First-principles data

LDA gives body-centered cubic tin (external pressure of 4.5 GPa) an electronic density of states near the Fermi level (within about 0.2 eV) of 0.552 states/eV per atom and an average Fermi velocity of 15.29 10⁵ m/s. PBEsol+DMFT predicts that Ba₂Cu₃O₅ (space group Cmmm) has a highest long-lived on-site d-electron moment in the paramagnetic (PM) phase of 0.367 Bohr magnetons, a largest instantaneous d-shell magnetic moment of 0.908 Bohr magnetons and a mass enhancement factor of 3.268. PBEsol predicts that Na₂YAsO₄ (space group P2/m) has a V/N of 12.9 Å^3/atom. LDA gives calcium hexafluorotitanate (CaTiF₆) (space group Fm3̄m) (ε_biax = +2% in the (001) plane) a calculated bandgap of 4.74 eV. HSE06 predicts that Ag₃HfF₇ (space group R3m) has a calculated bandgap of 3.25 eV. PET-OMat-S (machine-learned potential) gives RuRhNi₃Al₅ (space group P4mm) a bulk elastic modulus of 170 GPa. LDA predicts that hexagonal close-packed rubidium has a V/N of 78.2 Å^3/atom. Experimentally, Rb (Im-3m) has a volume of 88.37 Å³/atom (77 K, diffraction). r2SCAN gives Sc4RhCu2Pb (space group R-3m) (on the lattice of Sc4RhCu2Ga) an electronic density of states near the Fermi level (within about 0.2 eV) of 0.665 states/eV per atom. r2SCAN gives Re₂SSeTe₂ (space group R3m) (remark: doubtful: it includes the strain energy of another functional's geometry) an E_form of 0.02 eV per atom. HSE06 gives Co₃Cu₇ (space group Cm) (keeping the Rh₃Cu₇ lattice) an electronic density of states near the Fermi level (within about 0.2 eV) of 0.277 states/eV per atom, an electron spin polarization in an energy window around EF of -15.75 % and a maximum site-projected spin moment of 2.204 Bohr magnetons. r2SCAN predicts that In₂Cu₂BiSb (space group P4̄m2) (external pressure of 1 GPa) has a volumetric strain of -1.407 %. SOGGA predicts that Zr2Ti2Au (space group Cmmm) has an electronic density of states near the Fermi level (within about 0.2 eV) of 1.059 states/eV per atom.